Simulation summary

tetragonal ZnAgMg6 in I4/mmm, #139 was studied in PET-OMat-S (machine-learned potential), where its isotropic shear modulus μ (Hill approximation) equals 19.04 GPa, its VRH-averaged elastic modulus E equals 49.37 GPa, its elastic constant C11 equals 77.16 GPa, its elastic constant C12 equals 13.46 GPa, its elastic constant C13 equals 35.88 GPa and its elastic constant C33 equals 43.32 GPa.
rhombohedral ordered Hg0.4Zn0.6S0.6Te0.4 in R3m, #160 was studied in DFT-r2SCAN, where its lowest optical-branch frequency at the BZ center (negative for an imaginary mode) equals 16.90 cm-1.
Within DFT-r2SCAN, Heusler InPt2Sc is found to have an average volume per atom of 17.5 Å^3/atom.
Within DFT-r2SCAN, LaRu2Zn3 in P6/mmm is found to have an electronic DOS in a window of about ±0.2 eV centered on the Fermi energy of 0.743 states/eV per atom, a directionally averaged bare plasma frequency of 4.011 eV, an ab-plane unscreened plasma frequency of 2.727 eV, an intraband plasma energy for polarisation parallel to the c axis of 5.779 eV, a bulk resistivity × MFP, directional mean of 14.40 10⁻¹⁶ Ω m² and a basal-plane resistivity scaling figure of merit (ρ_0λ) of 27.44 10⁻¹⁶ Ω m².
Within DFT-PBEsol, orthorhombic MgBaC4 in Cmmm, #65 is found to have a formation energy per atom of 0.44 eV/atom.
Within DFT-PBEsol, BeZnTe2 in Pmn21 (-1.2% uniaxial strain along [001]) (remark: without LO-TO splitting) is found to have a highest phonon wavenumber at q = 0 (without LO–TO splitting) of 488 cm-1.
Within r2SCAN+rVV10, orthorhombic MgPd3O6 in Cmmm, #65 is found to have a calculated direct band gap of 0.532 eV.
rhombohedral Zr2NaPTe2 in R-3m, #166 (constrained to the NaZr2AsTe2 lattice) was studied in DFT-PBEsol, where its lowest optical-branch frequency at the BZ center (negative for an imaginary mode) equals 76.15 cm-1.
Within DFT-r2SCAN, tetragonal TaHfSi2 in P4/mmm, #123 (constrained to the HfTaAl2 lattice) is found to have a calculated band gap of 0.00 eV.
Within PET-OMAD-S (machine-learned potential), orthorhombic CdAu2 in Immm, #71 is found to have an incompressibility of 123 GPa.
Within HSE06+D3, rhombohedral H3SBr in R3m, #160 (-3% uniaxial deformation along [1-100]) is found to have a calculated direct band gap of 5.779 eV, an elastic strain energy of 0.694 meV per atom and a uniaxial stress (+ tensile, − compressive) of -0.477 GPa.
rhombohedral Al4CoRh2 in R-3m, #166 was studied in DFT-PBEsol, where its elastic constant C33 equals 263.6 GPa, its elastic constant C44 equals 55.64 GPa, its isotropic Poisson ratio (VRH) equals 0.316, its v_L (polycrystal) equals 6.416 km/s, its transverse acoustic velocity v_T in polycrystalline form equals 3.330 km/s and its Θ_D (elastic) equals 460.2 K.
rhombohedral BiCd2ScO6 in R3, #146 was studied in SevenNet-0 (machine-learned potential), where its isotropic shear modulus μ (Hill approximation) equals 52.37 GPa, its VRH-averaged elastic modulus E equals 138.8 GPa, its elastic constant C11 equals 225.8 GPa, its elastic constant C12 equals 121.1 GPa, its elastic constant C13 equals 92.26 GPa and its elastic constant C33 equals 157.6 GPa.
orthorhombic Sn2NbHf3 in Amm2, #38 was studied in DFT-PBEsol (remark: doubtful: it relaxed to a cell whose proportions differ from the given one's by over 8%), where its electronic DOS in a window of about ±0.4 eV centered on the Fermi energy equals 0.769 states/eV per atom, its isotropic shear modulus μ (Hill approximation) equals 48.98 GPa, its VRH-averaged elastic modulus E equals 130.6 GPa, its maximum zone-centre phonon frequency ω_max of the modelled cell equals 191.6 cm-1, its Nb2Sn–Hf2Sn mixing energy (I4/mmm endmembers as reference) equals 25.26 meV per atom and its isotropic Poisson ratio (VRH) equals 0.333.
quaternary Heusler CoFeCrGe in F-43m, #216 was studied in DFT (LDA), where its magnetic moment equals 0.75 μB/atom. Experimentally, CoFeCrGe (F-43m) has a saturation moment per atom of 0.75 μB (polycrystal, 5 K, M(H) in a PPMS).
Within DFT-HSE06, monoclinic In2HgTeSe3 in Cm, #8 is found to have a formation energy per atom of -0.53 eV/atom.
Within PET-OMat-S (machine-learned potential), Ni3InSn2 in P6/mmm (+3% biaxial strain in the (0001) plane) is found to have an average volume per atom of 18.2 Å^3/atom.
Within DFT-PBEsol, orthorhombic In2SeBr3Cl in Fmm2, #42 is found to have a formation energy per atom of -0.52 eV/atom.
orthorhombic Ga3AsSb2 in Imm2, #44 (constrained to the In3AsSb2 lattice) was studied in DFT-r2SCAN, where its average distance from each atom to its closest neighbor equals 2.703 Å and its average Ga-site bond length (4 nearest neighbors) equals 2.776 Å.
Within DFT-PBEsol, monoclinic PtNi3W in Cm, #8 is found to have a v_L (polycrystal) of 5.297 km/s, a transverse acoustic velocity v_T in polycrystalline form of 2.701 km/s and a Θ_D (elastic) of 390.6 K.
Within DFT-HSE06, hexagonal AgNaSe in P6_3/mmc, #194 is found to have a ρ_calc of 5.075 g cm⁻³, an average distance from each atom to its closest neighbor of 2.818 Å, an a-axis lattice constant of 4.505 Å, a lattice parameter c of 7.812 Å and an average Na-site bond length (12 nearest neighbors) of 3.253 Å.
Within r2SCAN+D3(BJ), trigonal Sn3TeS2Se3 in P3m1, #156 (constrained to the Pt3TeS2Se3 lattice) is found to have a lowest optical-branch frequency at the BZ center (negative for an imaginary mode) of 43.89 cm-1.
Within MACE-MPA-0 (machine-learned potential), cubic Cu7Si in Fm-3m, #225 is found to have a formation energy per atom of -0.04 eV/atom.
Within rVV10, triclinic VS2IBr in P-1, #2 is found to have an isotropic shear modulus μ (Hill approximation) of 12.98 GPa, a VRH-averaged elastic modulus E of 33.33 GPa and an isotropic Poisson ratio (VRH) of 0.283.